{"compound": "L10 FePd", "space_group": "P4/mmm", "method": "MEAM (force field)", "atomic volume [Å³/atom]": 13.7}
{"compound": "Cd4SeTe3", "space_group": "Cm", "system": "Cm order with 46% unlike pairs", "method": "bond-order (force field)", "atomic volume [Å³/atom]": 32.3}
{"compound": "W2Mo2S7Se", "space_group": "P3m1", "system": "at 1.5 GPa", "method": "GFN1-xTB (tight binding)", "remark": "doubtful: it relaxed to a cell whose proportions differ from the given one's by over 8%", "atomic volume [Å³/atom]": 17.1}
{"compound": "BiAgPI", "space_group": "R3m", "method": "r2SCAN+D4", "electron effective mass [m_0]": 0.27}
{"compound": "InScO3", "space_group": "R32", "method": "DFT (PBEsol)", "remark": "doubtful", "direction-averaged hole mass m_h (harmonic mean) [m_0]": 1.367}
{"compound": "Ag9InSbBi", "space_group": "P3m1", "method": "PET-OMAD-S (machine-learned potential)", "remark": "without LO-TO splitting", "highest Γ-point phonon frequency [cm-1]": 145}
{"compound": "BaAl4", "space_group": "I4/mmm", "method": "DFT (r2SCAN)", "density of states N(E) averaged over approximately E_F ± 0.2 eV [states/eV per atom]": 0.242}
{"compound": "B1 magnesium sulphide", "method": "DFT (r2SCAN)", "one-third of the trace of the high-frequency dielectric tensor": 4.898, "directionally averaged long-wavelength refractive index": 2.213, "n_e − n_o": 0.000, "expt.": "electronic permittivity 5.11 (rock-salt), refractive index 2.271 (at 589 nm, 298 K)"}
{"compound": "MoTiW2Se8", "space_group": "Pmm2", "system": "+2% biaxial strain in the (010) plane, other dimensions held", "method": "r2SCAN+D3(BJ)", "density of states N(E) averaged over approximately E_F ± 0.4 eV [states/eV per atom]": 0.250, "strain-induced change in total energy [meV atom⁻¹]": 10.64, "average in-plane normal stress (+ tensile, − compressive) [GPa]": 4.112}
{"compound": "TiZrBa2O6", "space_group": "P4mm", "method": "HSEsol", "calculated minimum vertical band gap [eV]": 3.966}
{"compound": "TiZrTaS6", "system": "ultrathin sheet", "method": "PW91", "density of states N(E) averaged over approximately E_F ± 0.2 eV [states/eV per atom]": 0.455}
{"compound": "Sc2YN3", "space_group": "P-3m1", "system": "+2% uniaxial strain along [0001], other dimensions held", "method": "DFT (PBE)", "min. optical phonon freq. at Γ (imag. as negative) [cm-1]": 134.0}
{"compound": "orthorhombic molybdenum hemicarbide", "system": "+1.5% uniaxial strain along [100]", "method": "DFT (PBE)", "atomic volume [Å³/atom]": 12.5}
{"compound": "Ni2KSe2", "space_group": "I4/mmm", "system": "+2% biaxial strain in the (001) plane, other dimensions held", "method": "AM05", "calculated band gap [eV]": 0.00, "expt.": "unstrained Ni2KSe2 (I4/mmm): band gap 0 eV (a metal, no gap)"}
{"compound": "HgBrI", "space_group": "P-4m2", "system": "on the lattice of HgClI", "method": "HSE06@PBE", "calculated minimum vertical band gap [eV]": 1.698, "expt.": "unstrained HgBrI (alloy, Cmc21): band gap 2.7 eV (approximate absorption edge from UV-vis diffuse reflectance)"}
{"compound": "Nb5ZrN6", "space_group": "R32", "system": "+3% biaxial strain in the (10-10) plane", "method": "DFT (PBE)", "remark": "doubtful: the average over energy may be far from the value at the Fermi level itself, and can even change the other way", "density of states N(E) averaged over approximately E_F ± 0.4 eV [states/eV per atom]": 0.296}
{"compound": "InSnTe2", "space_group": "P4/mmm", "method": "PET-OMat-S (machine-learned potential)", "remark": "without LO-TO splitting", "highest Γ-point phonon frequency [cm-1]": 85}
{"compound": "Zn2Ta", "space_group": "Fd-3m", "method": "WC", "density of states N(E) averaged over approximately E_F ± 0.2 eV [states/eV per atom]": 0.379}
{"compound": "tin(II) selenide (SnSe)", "system": "ultrathin sheet", "method": "DFT (PBEsol)", "remark": "without LO-TO splitting", "highest Γ-point phonon frequency [cm-1]": 199}
{"compound": "ZnMgO2", "space_group": "Pmn2_1", "system": "+1.6% biaxial strain in the (001) plane, other dimensions held", "method": "AM05", "strain-induced change in total energy [meV atom⁻¹]": 5.500, "average in-plane normal stress (+ tensile, − compressive) [GPa]": 4.442}
{"compound": "platinum diphosphide (PtP2)", "space_group": "P-3m1", "method": "PBE+D3(BJ)", "min. optical phonon freq. at Γ (imag. as negative) [cm-1]": 192.2}
{"compound": "Na3InS2", "space_group": "Pmmm", "method": "DFT (r2SCAN)", "ρ [g/cm3]": 2.471, "average nearest-neighbor distance ⟨d_NN⟩ [Å]": 2.664, "cell parameter a [Å]": 3.957, "b [Å]": 5.212, "c-axis length [Å]": 8.079, "⟨d_NN⟩ (S site, 6-fold coordination) [Å]": 2.754}
{"compound": "ruthenium monoaluminide (RuAl)", "space_group": "Pm-3m", "system": "on the lattice of CoAl", "method": "DFT (PBE)", "density of states N(E) averaged over approximately E_F ± 0.2 eV [states/eV per atom]": 0.654, "average v_F [10⁵ m/s]": 6.530, "shear modulus (VRH average) [GPa]": 171.7, "isotropic Young's modulus in the Voigt–Reuss–Hill (VRH) scheme [GPa]": 448.1, "elastic constant C11 [GPa]": 561.2, "elastic constant C12 [GPa]": 293.8, "expt.": "unstrained RuAl (B2, Pm-3m): Young's modulus 267 GPa"}
{"compound": "manganese(II) telluride (MnTe)", "space_group": "P6_3/mmc", "system": "at 3 GPa", "method": "DFT (r2SCAN)", "magnetic moment [μB/atom]": 2.16}
{"compound": "R8 elemental silicon", "space_group": "R-3", "system": "+0.5% biaxial strain in the (0001) plane", "method": "SCC-DFTB (tight binding)", "atomic volume [Å³/atom]": 18.3, "expt.": "unstrained Si (Fd-3m): volume 20.02 Å³/atom (diffraction)"}
{"compound": "Ti2ZrHfO8", "space_group": "Pmmm", "system": "-2% biaxial strain in the (001) plane", "method": "DFT (PBE)", "remark": "doubtful", "electron effective mass [m_0]": 1.01}
{"compound": "hcp magnesium metal", "space_group": "P6_3/mmc", "system": "-1.6% biaxial strain in the (11-20) plane", "method": "EAM (force field)", "min. optical phonon freq. at Γ (imag. as negative) [cm-1]": 120.3}
{"compound": "HgSbSe2", "space_group": "R-3m", "method": "DFT (PBEsol)", "formation enthalpy [eV/atom]": -0.16}
{"compound": "ZnSiTe3", "system": "ultrathin sheet", "method": "DFT (LDA)", "remark": "doubtful", "WF [eV]": 4.98}
{"compound": "RuO2", "space_group": "P42/mnm", "system": "at 6 GPa", "method": "DFT (PBEsol)", "atomic volume [Å³/atom]": 10.1, "expt.": "RuO2 (P42/mnm) at ambient pressure: volume 10.46 Å³/atom (diffraction)"}
{"compound": "cubic RbPbBr3", "space_group": "Pm-3m", "system": "at 2 GPa", "method": "SCAN", "direction-averaged hole mass m_h (harmonic mean) [m_0]": 0.122}
{"compound": "SnGeTe2", "space_group": "P4/mmm", "system": "+1% biaxial strain in the (100) plane", "method": "DFT (PBEsol)", "remark": "without LO-TO splitting", "highest Γ-point phonon frequency [cm-1]": 99}